| formula | symmetry | case | functional | remark | formation energy [eV per atom] | experiment |
|---|---|---|---|---|---|---|
| ZrSi5C6 | P3m1 | - | PBEsol | - | -0.14 | - |
| Ti2SnBa3O9 | Cmmm | - | revTPSS | doubtful: it includes the strain energy of another functional's geometry | -2.90 | - |
| ScTeCl | - | two-dimensional crystal | PET-MAD-S 1.6 (machine-learned potential) | - | -1.62 | - |
| TiSnPb2O6 | I4/m | - | PBE | - | -1.84 | - |
| MnTlNaO4 | Cmcm | - | PBE+U | - | -1.45 | - |
| TaHf2C3 | Immm | - | LDA | doubtful: it includes the strain energy of another functional's geometry | -0.96 | - |
| PtZrTiS6 | - | sheet | PW91 | - | -1.09 | - |
| 1T-TaSe2 | - | - | PET-MAD-S 1.6 (machine-learned potential) | doubtful: it includes the strain energy of another functional's geometry | -0.89 | - |
| CuAu-ordered GaInSb2 | P-4m2 | - | PBE | - | -0.15 | - |
| Sn2Ag3Co3 | R-3m | - | LDA | doubtful: it includes the strain energy of another functional's geometry | 0.17 | - |
| SiGe | I-4m2 | - | r2SCAN | - | 0.44 | - |
| Mg7HgTe8 | Pm | - | SevenNet-0 (machine-learned potential) | - | -0.81 | - |
| Ni2P2S3Se3 | R3 | - | r²SCAN+rVV10 | - | -0.38 | - |
| CoMn | P4/mmm | - | LAK | doubtful | 0.07 | - |
| Zn2GeP2I2 | C2 | - | PBEsol | doubtful: it includes the strain energy of another functional's geometry | -0.14 | - |
| GeS | F-43m | - | PET-OMat-S (machine-learned potential) | doubtful: it includes the strain energy of another functional's geometry | 0.01 | GeS (orthorhombic, Pnma): formation enthalpy -69 kJ/mol |
| TaN | P63/mmc | - | LDA | - | -1.33 | TaN (hexagonal): formation enthalpy -251 kJ/mol (298 K) |
| rock-salt AlSb | Fm-3m | - | PBEsol | - | 0.04 | AlSb (F-43m): formation enthalpy -50.2 kJ/mol |
| Sr2CaMoO6 | I4/m | - | r²SCAN+D3(BJ) | - | -2.97 | - |
| ZrMgO3 | P4mm | - | LDA | doubtful | -3.15 | - |
| Co2VTiSi2 | P21/m | - | r2SCAN | doubtful: it includes the strain energy of another functional's geometry | -0.66 | - |
| alpha-GeSe | Pnma | - | PET-OMAD-S (machine-learned potential) | doubtful: it includes the strain energy of another functional's geometry | -0.20 | formation enthalpy -50.3 kJ/mol (298.15 K) |
| Pb3Zn | Fm-3m | - | PBE | - | 0.12 | - |
| CuSbTe2 | R-3m | - | PW91 | doubtful: it includes the strain energy of another functional's geometry | 0.01 | - |
| Hg6AgAu | R-3m | - | r²SCAN+rVV10 | doubtful: it includes the strain energy of another functional's geometry | 0.11 | - |
| LaCrO3 | R-3c | - | r2SCAN | doubtful: it includes the strain energy of another functional's geometry | -3.23 | LaCrO3 (Pnma): formation enthalpy -1536 kJ/mol (298.15 K, from solid-state cell emf measured at 875-1175 K) |
| TiMg2B6 | Cmmm | - | PBE | - | -0.40 | - |
| Pb8S2Se3Te3 | Pm | - | PBEsol | - | -0.37 | - |
| Zn2AuMn3 | Cmmm | - | MACE-MPA-0 (machine-learned potential) | - | 0.01 | - |
| MoNbSe2Te2 | P2/m | - | SevenNet-l3i5 (machine-learned potential) | - | -0.47 | - |
| Pd5Pt3Si8 | Cm | - | PBE | - | -0.60 | - |
| MoReO6 | P4212 | - | WC | doubtful: it includes the strain energy of another functional's geometry | -1.83 | - |